When Lu2ZrRh (space group No. 123) is calculated with DFT (r2SCAN), the volume is 22.3 Å³/atom.
We ran PET-OMAD-S (machine-learned potential) on vanadium monoboride (VB) (space group No. 141) and found that its volume is 8.8 Å³/atom. As measured, VB (Cmcm) has a volume of 9.16 Å³/atom (295 K, diffraction).
When In6WO12 (space group No. 148) (uniaxially strained by -3.6% along [0001]) is calculated with SevenNet-0 (machine-learned potential), the volume is 12.8 Å³/atom. Experiment gives unstrained In6WO12 (R-3) a volume of 12.19 Å³/atom (diffraction).
We ran PET-OMAD-S (machine-learned potential) on SnPtS2Se2 (space group No. 5) and found that its volume is 23.2 Å³/atom.
We ran hybrid DFT (HSE06) on ScGaAl2N4 (space group No. 65) (uniaxially strained by -0.75% along [100]) and found that its volume is 9.3 Å³/atom.
When LiSH (space group Ama2) is calculated with DFT (r2SCAN), the volume is 15.7 Å³/atom. Experimentally, it has a volume of 15.90 Å³/atom (diffraction).
We ran DFT (LDA) on beta-MoNi4 (-3% equibiaxial strain in (001)) and found that its volume is 10.7 Å³/atom. In experiments on unstrained MoNi4 (I4/m), the volume is 11.66 Å³/atom (diffraction).
We ran PET-MAD-S 1.6 (machine-learned potential) on Ga3AlNSb2As (space group No. 6) and found that its volume is 21.8 Å³/atom.
When mercurous fluoride (HgF) (space group No. 139) (at a pressure of 8 GPa) is calculated with DFT (LDA) (remark: doubtful: it relaxed to a cell whose proportions differ from the given one's by over 8%), the volume is 14.7 Å³/atom. Measurements on HgF (I4/mmm) at ambient pressure find a volume of 18.25 Å³/atom (diffraction).
When La2Pd2PBiO2 (space group P4mm) is calculated with SevenNet-0 (machine-learned potential) (remark: doubtful: it relaxed to a cell whose proportions differ from the given one's by over 8%), the volume is 20.8 Å³/atom.
We ran MEAM (force field) on PdCu2 (space group C2/m) (+2.4% uniaxial strain along [100]) and found that its volume is 12.3 Å³/atom.
We ran DFT (r2SCAN) on Sr2Sc2InGa (space group Imma) and found that its volume is 30.6 Å³/atom.
We ran MS0 on Zn4SSe3 (space group No. 215) and found that its volume is 22.0 Å³/atom.
We ran PET-OMAD-S (machine-learned potential) on Al2PSb (space group No. 156) (+1% equibiaxial strain in (0001)) and found that its volume is 24.8 Å³/atom.
When Sr3TiAl2O9 (space group No. 164) (-0.5% equibiaxial strain in (0001)) is calculated with MACE-MPA-0 (machine-learned potential), the volume is 11.6 Å³/atom.
When IrPdCuAl (space group No. 216) (uniaxially strained by +1% along [110]) is calculated with MACE-MPA-0 (machine-learned potential), the volume is 13.7 Å³/atom.
When Zr2RuSi2 (space group Immm) is calculated with DFT (PBEsol), the volume is 16.4 Å³/atom.
When ZrVGe (space group No. 139) is calculated with hybrid DFT (HSE06), the volume is 16.7 Å³/atom.
We ran DFT (PBEsol) on Pb7SnS8 (space group No. 123) and found that its volume is 25.5 Å³/atom.
We ran DFT (PBEsol) on Ni2Cu2Al (space group No. 139) (+2% equibiaxial strain in (001)) and found that its volume is 11.3 Å³/atom.
We ran MACE-MPA-0 (machine-learned potential) on Sr2Ca2Mg2Sb2AsP (space group No. 8) and found that its volume is 28.7 Å³/atom.
When NaH3N3C3O3Cl (space group No. 160) (-0.75% equibiaxial strain in (0001)) is calculated with DFT (LDA), the volume is 12.3 Å³/atom.
When Au5In (space group No. 187) is calculated with optB86b-vdW, the volume is 18.3 Å³/atom.
We ran HSEsol on Ni9In2Sb (space group No. 164) (remark: doubtful) and found that its volume is 12.5 Å³/atom.
We ran hybrid DFT (HSE06) on In3AlAs4 (space group No. 25) and found that its volume is 26.9 Å³/atom.
When NiInCu2 (space group No. 119) is calculated with HISS, the volume is 13.5 Å³/atom.
When Ti3TeSe5 (space group P31m) is calculated with r2SCAN+D3(BJ), the volume is 22.8 Å³/atom.
When 3R graphite (carbon) (-1.2% equibiaxial strain in (0001)) is calculated with DFT (LDA), the volume is 8.4 Å³/atom. As measured, unstrained C (R-3m) has a volume of 8.74 Å³/atom (diffraction).
We ran DFT (PBEsol) on tetragonal TiIr and found that its volume is 14.6 Å³/atom. When TiIr (P4/mmm) is measured, the volume is 15.21 Å³/atom (diffraction).
We ran LAK on Co4N (space group Pm-3m) and found that its volume is 10.8 Å³/atom.
We ran rMS-RPBEl on BaGeAs2O8 (space group No. 12) (-2% equibiaxial strain in (001)) and found that its volume is 14.4 Å³/atom.
When ZrTi2Se6 (space group P-3m1) is calculated with DFT (LDA), the volume is 21.2 Å³/atom.